Calculated properties

Crystal & Space group & Case & Method & Remark & Calculated band-gap energy [eV] & measured \\
\hline
PtRhCo$_{8}$ & P2$_{1}$/m, monoclinic & 2 + 2 superlattice & SOGGA & - & 0.00 & - \\
MgPb$_{2}$SnSe$_{2}$S$_{2}$ & P2$_{1}$/m, monoclinic & 2 + 2 superlattice & HSE06 & - & 0.87 & - \\
TaTiNb$_{4}$Mo$_{6}$ & Cmmm, orthorhombic & 2 + 2 superlattice & PBEsol & - & 0.00 & - \\
damiaoite (PtIn$_{2}$) & - & - & PBEsol & - & 0.00 & - \\
ordered MnAl$_{0.5}$In$_{0.5}$ & P4/mmm, tetragonal & - & LDA & - & 0.00 & - \\
CaIrPtSiGe & P2$_{1}$/m, monoclinic & 2 + 2 superlattice & HSE06 & - & 0.00 & - \\
ordered Sn$_{0.5}$Ge$_{0.5}$O$_{2}$ & Cmmm, orthorhombic & 1 + 1 superlattice & MGGAC & - & 2.42 & - \\
Ta2AsP & Pmm2 & 2 + 2 superlattice & HSE06 & - & 0.00 & - \\
WC-type tantalum(IV) carbide & - & - & MS-PBEl & - & 0.00 & - \\
Sr$_{2}$MnZnO$_{2}$SeS & P3m1, trigonal & 1 + 1 superlattice & HSE06 & - & 2.72 & - \\
La2Se3 & P21/m & - & PBEsol & - & 0.65 & La2Se3 (I-43d): band gap 2.3 eV \\
Sr$_{2}$MnZnO$_{2}$Se$_{2}$ & P3m1, trigonal & - & HSE06 & - & 2.17 & - \\
MgHfZrPd & P4mm, tetragonal & - & HSE06 & - & 0.00 & - \\
Zn$_{2}$C & Fm-3m, cubic & - & B3LYP & - & 0.96 & - \\
Rb$_{2}$K$_{2}$ZnCdPbSn & Cm, monoclinic & 2 + 2 superlattice & PBEsol & - & 0.17 & - \\
ZrTaSiGe$_{3}$ & Pmm2, orthorhombic & 1 + 1 superlattice & BEEF-vdW & - & 0.00 & - \\
NbMoAs$_{4}$ & P2/c, monoclinic & 2 + 2 superlattice & mBEEF & - & 0.00 & - \\
TiZnGa & P6$_{3}$/mmc, hexagonal & - & HSE06 & - & 0.00 & - \\
CaPbTl$_{2}$Se$_{2}$Br$_{2}$ & R3m, rhombohedral & 2 + 2 superlattice & HSE06 & - & 1.30 & - \\
NiTe (nickel monotelluride) & - & atomically thin sheet, two layers, turned 180°, Te over a deeper Te & HSE06+D3(BJ) & - & 0.00 & - \\
huanzalaite (magnesium wolframate) & - & - & HSE06 & - & 4.95 & optical gap 4.17 eV (at an unstated temperature, by ultraviolet–visible spectroscopy, on a sample made by solid-state reaction) \\
HfTiI$_{5}$Br & Cm, monoclinic & 1 + 1 superlattice & LDA & - & 0.00 & - \\
tetragonal germanium monoarsenide & - & - & PBEsol & - & 0.00 & GeAs (monoclinic layered, C2/m): band gap 0.8 eV (single crystal, 77 K, scanning tunnelling spectroscopy) \\
HfCu & P4/nmm, tetragonal & - & rSCAN & - & 0.00 & - \\
Co$_{2}$AlGaGe$_{2}$ & P2$_{1}$/c, monoclinic & 2 + 2 superlattice & BEEF-vdW & - & 0.00 & - \\
CuScS2 & I-42d & - & HSE06 & - & 2.27 & CuScS2 (P3m1): band gap 2.05 eV (powder, diffuse reflection spectroscopy) \\
scheelite-type CaMoO4 & I41/a & - & HSE06 & - & 4.86 & band gap 4.5 eV (tetragonal scheelite, single crystal, optical absorption) \\
Mn2Ga2Se5 & - & sheet, two layers, parallel, Se over Ga & HSE06 & doubtful & 0.48 & - \\
CdNiSn$_{2}$N$_{4}$ & I-4, tetragonal & 1 + 1 superlattice & LAK & - & 0.00 & - \\
VPt$_{2}$Ga & P6$_{3}$/mmc, hexagonal & - & HSE03 & - & 0.00 & - \\
A15 trimolybdenum silicide & - & - & PBEsol & - & 0.00 & band gap 0 eV (a metal, no gap) \\
InGaSSe$_{2}$ & - & atomically thin sheet, two layers, parallel, Se over Se & LDA & - & 0.00 & - \\